Calculated properties

PBE+D3 predicts that ordered AlP0.5Sb0.5 (P-4m2, #115) has an average volume per atom of 24.8 A^3/atom.
r2SCAN gives GaBAsSb (R3m, #160) a unit-cell parameter a of 3.856 Å, a unit-cell parameter c of 19.12 Å, a theoretical density of 5.609 g/cm^3, a mean distance to the closest neighbouring atom of 2.229 Å, a d_min(As–first shell) of 2.082 Å and a longest As bond length in the first coordination shell of 2.082 Å.
CHGNet 0.3.0 (machine-learned potential) gives Cs2AgSbCl6 double perovskite (+2.4% biaxial strain parallel to (111)) an average volume per atom of 32.4 A^3/atom. In the lab, unstrained Cs2AgSbCl6 (Fm-3m) shows a volume of 30.32 Å³/atom (213 K, diffraction).
r2SCAN gives AlB2-type TaB2 (P6/mmm) (+5.4% shear strain between [1-100] and [0001]) a softest optical mode frequency at q = 0 (negative if unstable) of 377.4 1/cm.
r2SCAN predicts that rock-salt YS has an average DOS within approximately ±0.2 eV of the Fermi level of 0.445 states/eV per atom, a mean Fermi velocity ⟨v_F⟩ of 8.946 10⁵ m/s, a directionally averaged bare plasma frequency of 6.891 eV and a direction-averaged ρλ of 10.02 10⁻¹⁶ Ω m².
PBEsol gives InAlSb2 (P-4m2) (-0.75% biaxial strain in the (001) plane) a strain-induced change in total energy of 0.788 meV per atom and a mean biaxial stress (tension positive) of -0.529 GPa.
MS2 gives Heusler ScAu2Al an average DOS within approximately ±0.2 eV of the Fermi level of 0.426 states/eV per atom and a mean Fermi velocity ⟨v_F⟩ of 7.340 10⁵ m/s.
PBEsol predicts that zinc-blende CdS (F-43m) has an average volume per atom of 24.8 A^3/atom. Experimentally, it has a volume of 24.81 Å³/atom (diffraction).
r2SCAN predicts that TaGe (P63/mmc, #194) (remark: doubtful) has a mean Fermi velocity ⟨v_F⟩ of 3.855 10⁵ m/s.
GW (G0W0 from PBE) predicts that LiInSe2 (R-3m, #166) has a calculated minimum vertical band gap of 1.827 eV. In the lab, LiInSe2 (Pna21) shows a band gap of 2.86 eV.
PBEsol gives YScIn2N4 (R-3m, #166) (remark: doubtful) a CBM effective mass of 0.20 m₀.
PBE+D3 gives α-Ga2O3 (R-3c, #167) an orientationally averaged effective hole mass (harmonic average) of 1.375 m₀.
LDA predicts that Al3P2N (Imm2, #44) has a bulk modulus of 111 GPa.
PET-OMAD-S+D3(BJ) (machine-learned potential) predicts that GaBNAs (P-6m2, #187) (+0.5% biaxial strain parallel to (0001)) has a strain-induced change in total energy of 1.218 meV per atom and a mean biaxial stress (tension positive) of 2.550 GPa.
r2SCAN predicts that TiAg (P4/nmm, #129) has a basal-plane ρ_e-ph at 300 K of 14.76 μΩ cm, a phonon-induced electrical resistivity in the c direction at 300 K of 28.45 μΩ cm, an EPC constant λ of 0.255 and an electron mean free path (EMFP) at 300 K of 7.995 nm.
PBE gives VZrTi2N2 (Amm2, #38) an average DOS within approximately ±0.2 eV of the Fermi level of 0.557 states/eV per atom.